DFT results

Task: estimate the HSE06 result for YNi4Sn (Cmmm).
Answer: lowest optical phonon at the zone centre (negative if imaginary) 81.26 cm⁻¹

Task: estimate the SCAN result for CoPdCu2In (P3m1) (with the lattice vectors of CoPdAu2In).
Answer: magnetic moment 0.41 μB/atom

Task: estimate the mBEEF result for calcium metatantalate (P4/mmm).
Answer: volume 13.4 Å³/atom
Experimentally, CaTa2O6 (Pnma) has a volume of 12.41 Å³/atom (diffraction).

Q: What does PBEsol give for Cd4ZnSeTe4 (I-4m2) ((001)-plane biaxial strain: -2.25%)?
A: The volume is 31.1 Å³/atom.

Q: What does PBEsol give for CsRbLa2O4 (P-6m2)?
A: The hole mass (harmonic mean over directions) is 1.531 m_e, the shear modulus (Hill average) is 31.92 GPa, the Young's modulus (Hill average) is 83.34 GPa, the elastic constant C11 is 154.6 GPa and the elastic constant C12 is 59.12 GPa.

Q: What does HSE06 give for Rb2ZnGeSe4 (I-42m)?
A: The volume is 29.1 Å³/atom.

Q: What does PBEsol give for Ga2Al3P3As2 (R3m) ((0001)-plane biaxial strain: -0.5%) (remark: without LO-TO splitting)?
A: The highest zone-center phonon is 448 cm-1.

Q: What does GAM give for Li3NbSe2Te2 (Cmm2)?
A: The calculated band gap is 1.65 eV.

Q: What does PET-OMAD-S (machine-learned potential) give for 3R beta-CuCNS (R3m)?
A: The volume is 16.6 Å³/atom.
In experiments on CuCNS (Pbca), the volume is 16.53 Å³/atom (diffraction).

Q: What does PBEsol give for ZrTaTi2Si4 (Pm)?
A: The volume is 15.3 Å³/atom.

Q: What does PBEsol give for LiAlSi2O6 (C222)?
A: The volume is 13.2 Å³/atom.
In experiments on LiAlSi2O6 (C2/c), the volume is 9.71 Å³/atom (293 K, diffraction).

Task: estimate the rVV10 result for In5GaSe3S3 (P3m1).
Answer: elastic constant C44 10.19 GPa and Poisson's ratio (Hill average) 0.280

Task: estimate the r²SCAN result for 8H-ZnS (P63mc) (-1.2% biaxial strain in the (10-10) plane) (remark: without LO-TO splitting).
Answer: highest zone-center phonon 348 cm-1
Experiment gives unstrained ZnS (F-43m) a highest zone-centre phonon of 277 cm⁻¹ (Raman scattering at room temperature).

Q: What does HSE06 give for Nb2Sn (Cmmm)?
A: The density of states within about 0.2 eV of the Fermi level is 0.411 states/eV per atom, the shear modulus (Hill average) is 63.38 GPa, the Young's modulus (Hill average) is 168.7 GPa, the Poisson's ratio (Hill average) is 0.331, the longitudinal speed of sound in a polycrystal is 5.292 km/s and the transverse speed of sound in a polycrystal is 2.659 km/s.

Q: What does r²SCAN give for In3Al2As3Sb2 (R3m) ((10-10)-plane biaxial strain: +1.5%)?
A: The volume is 29.4 Å³/atom.

Q: What does r²SCAN give for Zn2Ga2Sn (P-3m1) (with the lattice vectors of Au2Ga2Sn)?
A: The mean distance to the nearest neighbour is 2.687 Å and the mean distance from the Zn site to its 7 nearest neighbours is 2.751 Å.